DFT results

- rhombohedral As2S2Se (space group R-3m): PET-OMat-S+D3(BJ) (machine-learned potential) formation energy per atom -0.13 eV per atom
- Ni2B (space group I4/mcm), +1% uniaxial strain along [001]: r²SCAN electronic DOS in a window of about ±0.2 eV centered on the Fermi energy 0.574 states/eV per atom, energy difference ΔE with respect to the unstrained lattice 0.787 meV/atom, uniaxial stress (tension positive) 2.912 GPa
- Li2UO4 (space group Cmmm): GGA-PBEsol B0 51 GPa
- monoclinic Sc4GeSe3 (space group P2/c): r²SCAN shortest Sc–X distance (X in the first shell) 2.642 Å, largest Sc–ligand distance in the first coordination shell 2.839 Å
- cubic ordered GeTe0.75Se0.25 (space group Pm-3m): rMS-RPBEl average volume per atom 25.0 Å^3/atom
- triclinic C8H9NSe (space group P-1): rVV10 average volume per atom 10.3 Å^3/atom
- trigonal Zr4S2Se5Te (space group P3m1): HSE06+D3(BJ) (remark: doubtful: it includes the strain energy of another functional's geometry) formation energy per atom -1.54 eV per atom
- tetragonal AlGaIr4Mn2 (space group P4/mmm): LDA softest optical mode frequency at q = 0 (negative if unstable) 82.83 cm^-1
- F (space group Fmmm), at 6 GPa: LDA orientationally averaged effective hole mass (harmonic average) 1.148 m0
- YNbO4 (space group P-4m2): GW (G0W0 from HSE06) computed Eg (direct) 3.638 eV; vs experiment: YNbO4 (monoclinic fergusonite, C2/c): band gap = 4.56 eV (powder, 300 K, diffuse reflectance)
- trigonal GST-225, +1.5% [1-100]/[0001] shear strain: r2SCAN+rVV10 mean distance to the closest neighbouring atom 2.930 Å, shortest Sb–X distance (X in the first shell) 2.995 Å, largest Sb–ligand distance in the first coordination shell 3.168 Å
- orthorhombic HgNa (space group Pmma), 4 GPa, relaxed from Pmma: LDA average volume per atom 19.9 Å^3/atom; vs experiment: HgNa (Cmcm) at ambient pressure: volume = 25.26 Å³/atom (diffraction)